When Zn2SSe (space group P3m1) (+1.5% uniaxial strain along [11-20], other dimensions held) is calculated with Stillinger-Weber (force field) (remark: without LO-TO splitting), the top optical phonon is 440 cm-1. When CaSrTi2O6 (space group Amm2) is calculated with DFT-PBE (remark: without LO-TO splitting), the top optical phonon is 780 cm-1. We ran rev-vdW-DF2 on Ge2Sc2Te5 (space group P3m1) and found that its volume is 29 Å³/atom. We ran DFT-PBE on V4Ni4SnSi3 (space group P-43m) (-0.8% uniaxial strain along [111]) (remark: doubtful) and found that its density of states within about 0.4 eV of the Fermi level is 0.922 states/eV per atom and its spin polarisation near the Fermi level is 73.07 %. When PtNi3Al4 (space group P4/mmm) (+0.8% biaxial strain in the (001) plane) is calculated with MACE-MPA-0 (machine-learned potential), the energy relative to the unstrained cell is 0.478 meV/atom and the mean in-plane stress, positive in tension is 0.749 GPa. When K2Hg3Ge2S8 (space group C2) is calculated with PBE+D3(BJ) (remark: doubtful: it includes the strain energy of another functional's geometry), the energy of formation is -0.6 eV/atom. When ZrNF (space group F-43m) (+1% uniaxial strain along [001]) is calculated with DFT-PBEsol, the energy relative to the unstrained cell is 1.258 meV/atom and the uniaxial stress, positive in tension is 3.942 GPa. When Cd6S3SeTe2 (space group P3m1) is calculated with Stillinger-Weber (force field), the shear modulus (Hill average) is 28.67 GPa, the Young's modulus (Hill average) is 72.50 GPa, the elastic constant C11 is 87.70 GPa, the elastic constant C12 is 32.24 GPa, the elastic constant C13 is 30.57 GPa and the elastic constant C33 is 99.95 GPa. We ran DFT-PBE on MgCu2Zn2O5 (space group R3m) and found that its density of states within about 0.2 eV of the Fermi level is 0.632 states/eV per atom. When hexagonal diamond Si (space group P63/mmc) (+1.5% biaxial strain in the (0001) plane) is calculated with DFT (LDA), the hole mass (harmonic mean over directions) is 0.254 m_e, the energy relative to the unstrained cell is 6.203 meV/atom and the mean in-plane stress, positive in tension is 3.236 GPa. Measurements on unstrained Si (Fd-3m) find a hole mass of 0.49 m_e (300 K). We ran DFT-PBEsol on ordered Hf0.5Zr0.5N (space group P4/nmm) (-2.4% biaxial strain in the (110) plane) and found that its volume is 11 Å³/atom. We ran DFT-PBEsol on Mn2NiAgSb2 (space group R3m) (on the lattice of Mn2NiCuSb2) and found that its mean distance to the nearest neighbour is 2.474 Å and its mean distance from the Ag site to its 8 nearest neighbours is 2.627 Å. When ordered Ga0.5Al0.5P (space group R3m) is calculated with DFT-PBE, the lowest optical phonon at the zone centre (negative if imaginary) is 93.96 cm⁻¹. We ran DFT-PBE on B1 LaTe and found that its volume is 34 Å³/atom. Measurements on it find a volume of 33.32 Å³/atom (diffraction). When CdV2N2O10 (space group Fdd2) is calculated with PBE+U, the energy of formation is -1.3 eV/atom. When BaCdF4 (space group P4/mmm) is calculated with HSE06@PBE, the calculated band gap is 5.9 eV. We ran DFT (LDA) on SnSi11 (space group C2) (remark: doubtful) and found that its mean electron mass is 0.34 m_e. We ran DFT-PBE on W3SnSSe7 (space group P3m1) (-2.4% biaxial strain in the (0001) plane, other dimensions held) and found that its density of states within about 0.4 eV of the Fermi level is 0.185 states/eV per atom. When LaY5Al2O12 (space group Cm) (+1.12% shear strain between [001] and [010]) is calculated with DFT (LDA) (remark: doubtful), the hole mass (harmonic mean over directions) is 1.892 m_e. We ran TPSS on Ni2Ge (space group P63/mmc) (remark: doubtful: it includes the strain energy of another functional's geometry) and found that its energy of formation is -0.3 eV/atom. Measurements on Ni2Ge (Pnma) find a formation enthalpy of -26.3 kcal/mol (298 K). When Pd6Ge2Si (space group P-6) is calculated with SevenNet-l3i5 (machine-learned potential), the energy relative to the P-62m order with 50% unlike pairs is 18.77 meV/atom. We ran rigid-ion Morse (force field) on Zn2SnGeO6 (space group R3) (remark: without LO-TO splitting) and found that its top optical phonon is 842 cm-1. We ran SevenNet-l3i5 (machine-learned potential) on Bi2RuFeO6 (space group C2/m) and found that its volume is 13 Å³/atom. We ran optB88-vdW on an atomically thin sheet of ZrSnS2Se2 (+2% uniaxial strain along a shortest lattice vector, other dimensions held) and found that its calculated smallest direct gap is 0.374 eV.